Calculated properties

[r2SCAN+rVV10] tetragonal AgCdAlTe3 in I-42d, No. 122: net magnetization = 0.0 Bohr magnetons per atom
[r2SCAN+rVV10] orthorhombic Dy3InSe2 in Immm, No. 71: B_0 = 74 GPa
[HSEsol] Ag2CdSiS4 in I-42m: theoretical E_gap = 2.1 eV [experimental value: Ag2CdSiS4 (Pmn21): band gap 2.56 eV (powder, diffuse reflectance)]
[r2SCAN+U] BiCo8O4(PO4)3F4 in P1: density ρ = 4.90 g cm⁻³, energy relative to the most stable decomposition products = 107 meV/atom